Computed values

* Be₄CdTe₅ in Imm2, no. 44: r2SCAN+rVV10 calculated minimum direct band gap 1.94 eV
* LaVO4 in I41/a: HSE06 hybrid DFT calculated minimum direct band gap 4.91 eV, density ρ 5.25 g/cm3, ΔE vs. competing phases 41 meV atom⁻¹
* BiO(NO3) in P21/m: HSE06 hybrid DFT calculated minimum direct band gap 4.24 eV, calculated E_g^SOC 3.81 eV
* Ca2AlNbO6 in R-3: HSE06 hybrid DFT calculated minimum direct band gap 5.15 eV
* omeiite (OsAs2) in Pnnm: r2SCAN meta-GGA calculated minimum direct band gap 1.06 eV
* PdRuF6 in R-3: HSE06 hybrid DFT calculated minimum direct band gap 2.36 eV
* Pb₃AgK₅I₁₂ in Pm, no. 6: HSEsol calculated minimum direct band gap 3.36 eV, density ρ 4.21 g/cm3, ΔE vs. competing phases 23 meV atom⁻¹
* GeAs in C2/c, no. 15: r2SCANh calculated minimum direct band gap 1.96 eV, calculated E_g^SOC 1.92 eV, density ρ 4.69 g/cm3, ΔE vs. competing phases 28 meV atom⁻¹; vs experiment: GeAs (monoclinic layered, C2/m): band gap 0.8 eV (single crystal, 77 K, scanning tunnelling spectroscopy); GeAs (tetragonal high-pressure phase (distorted NaCl), quenched, I4mm): density 6.1 g/cm³ (X-ray density)
* BaCaHfO4 in Pnma: HSE06 hybrid DFT calculated minimum direct band gap 5.46 eV, calculated E_g^SOC 5.37 eV, density ρ 6.34 g/cm3, ΔE vs. competing phases 137 meV atom⁻¹
* Y4Fe2O9 in P21/c: r2SCANh calculated minimum direct band gap 3.59 eV, calculated E_g^SOC 3.53 eV, density ρ 4.83 g/cm3, ΔE vs. competing phases 48 meV atom⁻¹
* TcBa₄O₆ in R3̄c, no. 167: HSE06 hybrid DFT calculated minimum direct band gap 3.12 eV, calculated E_g^SOC 3.05 eV
* MgFrSb in P4/nmm, no. 129: HSE06 hybrid DFT calculated minimum direct band gap 1.42 eV, calculated E_g^SOC 1.12 eV
* RbTeOF₅ in P1, no. 1: HSE06 hybrid DFT calculated minimum direct band gap 4.93 eV, calculated E_g^SOC 4.91 eV
* NaMg2BiTe in Pnma: HSE06+D3 calculated minimum direct band gap 1.40 eV, density ρ 4.82 g/cm3
* MoZnN₂ in P6₃/mmc, no. 194: HSE06 hybrid DFT calculated minimum direct band gap 2.37 eV
* Sr₁₄K₂Ge₃Te₉ in P1, no. 1: HSE06 hybrid DFT calculated minimum direct band gap 1.67 eV, calculated E_g^SOC 1.60 eV
* V2Mo2O11 in C2: HSE06 hybrid DFT calculated minimum direct band gap 2.77 eV, calculated E_g^SOC 2.47 eV
* Zr₄CaO₉ in C2/m, no. 12: HSE06 hybrid DFT calculated minimum direct band gap 3.46 eV, calculated E_g^SOC 3.46 eV
* rhombohedral AlPrO₃: HSE06 hybrid DFT (remark: 4f levels left out) calculated minimum direct band gap 5.51 eV, calculated E_g^SOC 5.42 eV
* OsRa₂O₆ in P3̄m1, no. 164: r2SCAN meta-GGA calculated minimum direct band gap 1.54 eV
* Na2Zn7Sn2As8 in P-4m2: HSE06 hybrid DFT calculated minimum direct band gap 0.47 eV
* NbTaMgO₆ in P4̄2₁m, no. 113: HSE06 hybrid DFT calculated minimum direct band gap 3.86 eV
* 8H-SiC in P63mc: HSE06 hybrid DFT calculated minimum direct band gap 3.85 eV; vs experiment: SiC (cubic, F-43m): smallest direct gap 6.0 eV (300 K)
* Y₂AsN in Pnma, no. 62: HSE06 hybrid DFT calculated minimum direct band gap 0.66 eV, calculated E_g^SOC 0.61 eV